1. wurtzite AlAs (P63mc), (11-20) surface, 10.0 Å film: DFT (PBEsol) electron affinity χ 3.98 eV; vs experimental value: AlAs (zincblende, F-43m): electron affinity = 3.5 eV (298 K)
2. IrTe$_2$ (iridium ditelluride) (C2/m): DFT (PBEsol) mean atomic volume 23.4 Å³/atom; vs experimental value: IrTe2 (C2): volume = 23.77 Å³/atom (100 K, diffraction)
3. vacancy-ordered double perovskite cesium hexabromoplatinate(IV), (110) surface plane, 7.8 Å slab: r2SCAN meta-GGA ionization potential 6.67 eV
4. 2H-tungsten telluride (P6$_3$/mmc), bromine substitutional on tellurium (Br$_{\mathrm{Te}}$), substitution level 1/16: rev-vdW-DF2 unit-cell parameter a 3.516 Å, lattice constant c 14.20 Å, average distance from the dopant site to its 3 nearest neighbors 2.630 Å, ΔV/V (per-atom volumes) -0.437 %
5. GeN$_8$Si$_5$ (Pm), neutral nitrogen monovacancy (V$_{\mathrm{N}}$) (site 5 of 8), 28-atom cell, μ$_i$ = μ$_i$(pure element): r2SCAN meta-GGA ΔE$_f$ 4.88 eV
6. AlIn$_2$N$_5$Sc$_2$ (100) (C2/m), 13.7 Å slab: r2SCAN meta-GGA vacuum work function 5.15 eV
7. rutile stannic oxide (001) (P4$_2$/mnm), 8.1 Å slab: HSEsol calculated band gap E$_g$ 1.93 eV; vs experimental value: bulk SnO2 (tetragonal, P42/mnm): band gap = 3.54 eV (300 K)
8. Ta3As2P (Cmcm): DFT (PBEsol) mean separation ⟨d⟩ between phosphorus and its 6 closest neighbors 2.537 Å
9. PdAuSn2 (P-3m1), (11-20) surface, 6.2 Å film: MACE-MPA-0 (machine-learned potential) E$_{surf}$ 0.70 J m-2
10. Cu$_2$GaInO$_4$ (P$\bar{3}$m1): DFT (PBE) unit-cell parameter a 3.190 Å, lattice constant c 11.68 Å, density 6.064 g cm⁻³, ⟨d$_{NN}$⟩ 1.927 Å, shortest interatomic distance 1.861 Å
11. GeSi$_5$ (100) (I$\bar{4}$m2), H-capped slab of thickness 3.9 Å: HSE06@PBE ionization potential 5.51 eV
12. CdTe (cadmium(II) telluride), (110) surface plane, 7.0 Å slab: DFT-LDA electron affinity χ 3.99 eV; vs experimental value: CdTe (F-43m): electron affinity = 4.28 eV (p-type)
13. rhombohedral GaAlIn2O6 (R3, No. 146): DFT (PBE) calculated band gap E$_g$ 1.85 eV
14. In2GaAsP2 (Cc), (010) surface, 6.2 Å film: PET-MAD-S 1.6 (machine-learned potential) E$_{surf}$ 0.72 J m-2
15. RbYS2 (R-3m): DFT (PBE) mean atomic volume 27.6 Å³/atom; vs experimental value: volume = 26.95 Å³/atom (302 K, diffraction)
16. NiP$_4$Pb$_3$ (100) (I$\bar{4}$2m), 11.9 Å slab: r2SCAN meta-GGA (remark: doubtful: it includes the strain energy of another functional's geometry) E$_{surf}$ 0.32 J m-2